First-principles data

WNbMoAl (P4mm)
functional: MACE-MPA-0 (machine-learned potential)
G_VRH: 63.93 GPa
isotropic Young's modulus in the Voigt–Reuss–Hill (VRH) scheme: 173.6 GPa
elastic stiffness constant C11: 304.3 GPa
elastic stiffness constant C12: 171.1 GPa
elastic stiffness constant C13: 159.5 GPa
elastic stiffness constant C33: 253.7 GPa

VTa (P4/nmm), on the lattice of VW
functional: HSE06
average DOS within approximately ±0.2 eV of the Fermi level: 1.106 states/eV per atom
mean magnitude of the group velocity on the Fermi surface: 5.125 10⁵ m/s

Li₂CS₃ (P2₁/m)
functional: r²SCAN+D3(BJ)
remark: doubtful
conduction-band effective mass: 1.12 mₑ

NiCuGe₃O₈ (Cm), -1.5% biaxial strain in the (100) plane
functional: HISS
largest atomic spin magnetic moment: 1.757 μB
strain energy per atom: 7.147 meV atom⁻¹
mean biaxial stress (tension positive): -7.681 GPa

ordered Mg₀.₅Cd₀.₅S₀.₅Se₀.₅ (P3m1), at 3 GPa
functional: TASK
calculated minimum direct band gap: 2.880 eV

SnIn₂S (I4̄2d), +1.5% biaxial strain in the (001) plane
functional: PBEsol
remark: without LO-TO splitting
ω_max(Γ): 223 cm⁻¹

SnGa₂ZnO₆ (P3̄m1)
functional: PET-MAD-S 1.6+D3(BJ) (machine-learned potential)
B0: 76 GPa

Al₂GaN₃ (Imm2), at 20 GPa
functional: r²SCAN+D3(BJ)
mean atomic volume: 9.8 A^3/atom

AlGa3N2AsSb (Pmm2)
functional: HSE06
mean atomic volume: 17.3 A^3/atom

β-tin, +1.2% biaxial strain in the (100) plane
functional: MS1
calculated band gap: 0.00 eV
experimental value: unstrained Sn (I41/amd): band gap 0 eV (a metal, no gap)

TiTa2Cr (P4/mmm)
functional: r²SCAN
remark: without LO-TO splitting
ω_max(Γ): 246 cm⁻¹

Ti2MoAl (P42/mmc)
functional: PBEsol
elastic stiffness constant C33: 312.8 GPa
elastic stiffness constant C44: 28.89 GPa
polycrystalline Poisson's ratio ν (Hill average): 0.375
aggregate compressional wave velocity VP: 5.995 km/s
transverse acoustic velocity vT in polycrystalline form: 2.680 km/s
Debye temperature ΘD from the average sound velocity: 360.4 K

ordered Cs₁.₅Rb₀.₅PdTeSe (P1)
functional: r²SCAN
remark: doubtful
conduction-band effective mass: 0.72 mₑ

TiSi₄C₅ (P3m1)
functional: optB88-vdW
conduction-band effective mass: 1.00 mₑ

Nb₄Ta₃Ti (P4/mmm)
functional: WC
remark: doubtful: it includes the strain energy of another functional's geometry
formation energy per atom: 0.02 eV atom⁻¹

CaCu5-type Pt₅Sr
functional: CHGNet 0.3.0 (machine-learned potential)
mean atomic volume: 19.3 A^3/atom
experimental value: volume 18.35 Å³/atom (diffraction)

SbInO₃ (R3c)
functional: r²SCAN
remark: doubtful
mean atomic volume: 15.8 A^3/atom

ordered K₁.₅Rb₀.₅AuSb (Pm)
functional: r²SCAN
mean atomic volume: 34.9 A^3/atom

ordered CdBeS₁.₅Se₀.₅ (Amm2), at 2.5 GPa
functional: optB86b-vdW
mean atomic volume: 19.4 A^3/atom

ScCaS₂ (R3̄m)
functional: SCAN
remark: doubtful: it includes the strain energy of another functional's geometry
formation energy per atom: -2.28 eV atom⁻¹

CdSrNBr (R3̄m)
functional: r²SCAN
remark: doubtful
hole effective mass (harmonic mean over directions): 0.743 mₑ

In₂Sc₃YN₆ (P3m1), +1.5% biaxial strain in the (10-10) plane
functional: HISS
remark: without LO-TO splitting
ω_max(Γ): 675 cm⁻¹

RuFe₂Nb₉ (C2/m)
functional: SevenNet-0 (machine-learned potential)
mean atomic volume: 16.9 A^3/atom

MgSn2ZnSe4 (P-42m)
functional: HSEsol
calculated band gap: 0.38 eV

NiAs-type niobium monosulfide, started as NiAs type
functional: PBEsol
300 K electron mean free path: 2.465 nm

PdNb₂Si₂ (Immm)
functional: r²SCAN+rVV10
mean atomic volume: 15.1 A^3/atom

SbScS2Te (Cm)
functional: r²SCAN+D3(BJ)
formation energy per atom: -1.15 eV atom⁻¹

Be₂SrP₂ (I4/mmm)
functional: SOGGA11
hole effective mass (harmonic mean over directions): 0.480 mₑ
G_VRH: 36.60 GPa
isotropic Young's modulus in the Voigt–Reuss–Hill (VRH) scheme: 92.10 GPa
elastic stiffness constant C11: 154.9 GPa
elastic stiffness constant C12: 12.46 GPa

ordered HgIn₀.₅Al₀.₅Cl₂ (Cm)
functional: r²SCAN
mean atomic volume: 31.7 A^3/atom

CoFe₃Ce₂P₄ (C222)
functional: PBEsol
remark: doubtful
average DOS within approximately ±0.4 eV of the Fermi level: 1.744 states/eV per atom

pyrite-type ruthenium disulfide, at 3 GPa
functional: PET-OMAD-S (machine-learned potential)
aggregate compressional wave velocity VP: 7.442 km/s
transverse acoustic velocity vT in polycrystalline form: 4.384 km/s
Debye temperature ΘD from the average sound velocity: 596.9 K

CsRbPbZn2S4 (Cm)
functional: PET-OMAD-S (machine-learned potential)
G_VRH: 16.72 GPa
isotropic Young's modulus in the Voigt–Reuss–Hill (VRH) scheme: 42.08 GPa
maximum zone-centre phonon frequency ω_max of the modelled cell: 316.6 cm⁻¹
polycrystalline Poisson's ratio ν (Hill average): 0.259
aggregate compressional wave velocity VP: 3.260 km/s
transverse acoustic velocity vT in polycrystalline form: 1.861 km/s